Simulation summary

antiperovskite Co3ZnC
functional: PBE
calculated band-gap energy: 0.00 eV

Sc4InAl3N8 [C2/m, No. 12], uniaxially strained by +1% along [100]
functional: r2SCAN
calculated band-gap energy: 1.45 eV

In5GaSe6, sheet
functional: GLLB-SC
calculated band-gap energy: 2.58 eV

WMoGeSi3 [Cm, No. 8], +3% equibiaxial strain in (001)
functional: PBEsol
calculated band-gap energy: 0.00 eV

Hf3ZrO8 [P-4m2]
functional: GW (G0W0@PBE)
calculated band-gap energy: 6.01 eV

VPtSe4 [P2/m]
functional: LDA (VWN)
calculated band-gap energy: 0.00 eV

Ti4CN3 [Cmmm, No. 65], +1% equibiaxial strain in (001)
functional: LDA
calculated band-gap energy: 0.00 eV

Pb2SeTe [R-3m]
functional: B3LYP
calculated band-gap energy: 1.60 eV
experiment: PbSe0.5Te0.5 (alloy, Fm-3m): band gap 0.3 eV (300 K, optical gap)

MnFe7 [Cmmm, No. 65], +1% (010) biaxial strain, out-of-plane dimension fixed
functional: PBEsol
calculated band-gap energy: 0.00 eV

Ba3Sr2Bi3 [P-4m2, No. 115]
functional: PBE
calculated band-gap energy: 0.00 eV

InAl5N6 [P3m1, No. 156], P = 15 GPa
functional: HSE06@PBE
calculated band-gap energy: 2.78 eV

Hf2TaNbC4 [C2/m, No. 12], +3% (001) biaxial strain, out-of-plane dimension fixed
functional: r2SCAN
calculated band-gap energy: 0.00 eV

AlB7N8 [Cm, No. 8]
functional: HSE06@PBE
calculated band-gap energy: 3.48 eV

InGaAlAs3 [Cm, No. 8]
functional: HSE06
calculated band-gap energy: 1.42 eV

wurtzite InN [P63mc], +2.4% uniaxial strain along [0001]
functional: PBEsol
calculated band-gap energy: 0.00 eV
experiment: unstrained InN (P63mc): band gap 0.7 eV (300 K, direct)

Li8SnO6 [R-3, No. 148]
functional: HSE06@PBE
calculated band-gap energy: 5.81 eV

MgZn2Te3 [P3m1, No. 156], -1.6% equibiaxial strain in (11-20)
functional: PBEsol
calculated band-gap energy: 1.26 eV

MgZn3S4 [Cm, No. 8]
functional: HSE06@PBE
calculated band-gap energy: 3.36 eV
experiment: Zn0.75Mg0.25S (alloy, P63mc): band gap 3.95 eV (film, 300 K, optical transmission)

GeSi7 [P3m1]
functional: MS2
calculated band-gap energy: 0.82 eV

GeSiO4 [Cmmm], +2.4% uniaxial strain along [100]
functional: PBEsol
calculated band-gap energy: 2.93 eV

WAg [Cmme]
functional: PBEsol
calculated band-gap energy: 0.00 eV

WV3SeTe7 [Pm, No. 6], +0.5% equibiaxial strain in (001)
functional: r2SCAN+rVV10
calculated band-gap energy: 0.00 eV

YScGa4N6 [Cm, No. 8]
functional: WC
calculated band-gap energy: 2.58 eV

Nb2Se3 [P21/m, No. 11], -1.5% equibiaxial strain in (001)
functional: r2SCAN
calculated band-gap energy: 0.00 eV
experiment: unstrained Nb2Se3 (P21/m): band gap 0 eV (a metal, no gap)